First-principles data

Formula  Symmetry  System  Functional  Remark  Result  experimental value
iodine(V) oxide  P2₁/c  -3% biaxial strain in the (010) plane  PBEsol  -  atomic volume 14.5 Å3/atom  -
HfPtSe₄  C2/m  -2.4% biaxial strain in the (100) plane  LDA  -  atomic volume 21.7 Å3/atom  -
antiperovskite Lu3InN  Pm-3m  -  PBE  -  enthalpy of formation -0.96 eV atom⁻¹  -
HfSnSO  P3m1  -  LDA  without LO-TO splitting  maximum zone-center phonon frequency (no LO-TO splitting) 436 cm⁻¹  -
SnVN2  R-3m  -  PET-OMat-S (machine-learned potential)  -  atomic volume 12.3 Å3/atom  -
MoCo2Ge  Fm-3m  -  PBE  -  calculated band gap Eg 0.00 eV  -
B1 hafnium mononitride  -  -  rev-vdW-DF2  -  atomic volume 11.6 Å3/atom  volume 11.53 Å³/atom (diffraction)
ordered Hf₀.₅Zr₀.₅N  P-6m2  -  PBE  -  atomic volume 12.2 Å3/atom  -
AlInO₃  R3c  at 15 GPa  PBE  -  calculated band gap Eg 2.55 eV  -
Rb₃Mn₂FeF₉  P6₃/mmc  -  PBE+U  -  atomic volume 16.4 Å3/atom  -
Na₂NiO₂  I4/mmm  -  AM05  -  enthalpy of formation -1.04 eV atom⁻¹  -
delta-tungsten mononitride  P-6m2  +3% biaxial strain in the (0001) plane  CHGNet 0.3.0 (machine-learned potential)  -  lowest Γ-point phonon frequency excluding acoustic modes (imaginary reported as negative) 323.6 cm⁻¹  -